First-principles data

formula & space group & lab value & theory & volume per atom [Å³/atom] \\
\hline
Ga2AlAsSb2 & Imm2 & - & DFT (PBE) & 27.8 \\
Ga$_{2}$AlPAs$_{2}$ & Imm2 & - & DFT (PBE) & 22.7 \\
HfNiSi & F$\bar{4}$3m & - & DFT (PBE) & 16.1 \\
Ba3Cd2Sb4 & C2/m & volume 34.31 Å³/atom (120 K, diffraction) & SevenNet-0 (machine-learned potential) & 36.5 \\
La$_{2}$NiSnO$_{6}$ & P2$_{1}$/c & - & DFT (PBE) & 13.3 \\
ordered CdS$_{0.5}$Te$_{0.25}$Se$_{0.25}$ & I$\bar{4}$2m & - & Stillinger-Weber (force field) & 27.7 \\
Zr$_{4}$SiN$_{3}$ & P2/m & - & PET-MAD-S 1.6 (machine-learned potential) & 13.9 \\
In$_{5}$AlN$_{6}$ & P2/m & - & DFT (PBEsol) & 11.9 \\
rock-salt PbTe & Fm-3m & volume 33.73 Å³/atom (diffraction) & MACE-MPA-0 (machine-learned potential) & 35.4 \\
K$_{2}$Pb$_{2}$Si$_{2}$O$_{7}$ & P$\bar{3}$ & - & DFT (PBE) & 17.2 \\
CdH$_{2}$O$_{2}$ & P$\bar{3}$m1 & CdH2O2 (Cm): volume 9.85 Å³/atom (diffraction) & optB88-vdW & 10.3 \\
NaMgSb & Cmc2$_{1}$ & NaMgSb (P4/nmm): volume 27.57 Å³/atom (diffraction) & MACE-MPA-0 (machine-learned potential) & 32.8 \\
B$_{4}$N$_{3}$P & R$\bar{3}$m & - & PBE+D3(BJ) & 10.9 \\
GeSi$_{5}$ & I$\bar{4}$m2 & - & DFT (PBEsol) & 20.5 \\
CrFe4B2Si & I4/mcm & - & DFT (PBEsol) & 9.5 \\
HfO2 & Pca21 & HfO2 (P21/c): volume 11.53 Å³/atom (diffraction) & SevenNet-0 (machine-learned potential) & 11.2 \\
Ge$_{2}$BiSb$_{3}$Se$_{8}$ & Cm & - & PET-OMat-S (machine-learned potential) & 29.2 \\
HfTa$_{2}$Ge$_{6}$ & C222 & - & DFT (r2SCAN) & 16.4 \\
LaLuB$_{12}$ & Fm$\bar{3}$m & - & DFT (PBEsol) & 9.8 \\
SnZnSi$_{2}$O$_{6}$ & C2/c & - & PET-OMAD-S (machine-learned potential) & 13.4 \\
Ge2S3Se & R-3m & - & DFT (r2SCAN) & 20.5 \\
In$_{2}$GaP$_{3}$ & P1 & - & PET-OMAD-S (machine-learned potential) & 23.6 \\
1T-NiTe$_{2}$ & - & volume 22.94 Å³/atom (diffraction) & DFT (PBE) & 23.2 \\
ordered In$_{0.5}$Ga$_{0.5}$S$_{0.5}$Se$_{0.5}$ & R3m & - & PET-MAD-S 1.6+D3(BJ) (machine-learned potential) & 25.2 \\